[MACE-MPA-0 (machine-learned potential)] MgZnY4O8 (F-43m): volume = 14.7 Å³ per atom
[SevenNet-0 (machine-learned potential)] ZnIn2O2Se2 (#5): volume = 22.9 Å³ per atom
[r²SCAN+rVV10] Y2HfNiCu2Al3 (#38): volume = 17.6 Å³ per atom
[r²SCAN] alpha-cristobalite SiO2 (#92), +2% isotropic strain within the (110) plane: volume = 14.9 Å³ per atom [lab value: unstrained SiO2 (P41212): volume = 14.40 Å³/atom (338 K, diffraction)]
[BEEF-vdW] hexagonal Laves phase ZrAl2: volume = 17.7 Å³ per atom
[HSE] Ga2SnTe (#122): volume = 30.1 Å³ per atom
[r²SCAN] In2CuO4 (#139): volume = 11.4 Å³ per atom
[r²SCAN] Cd3HgZn2Te6 (#8): volume = 32.9 Å³ per atom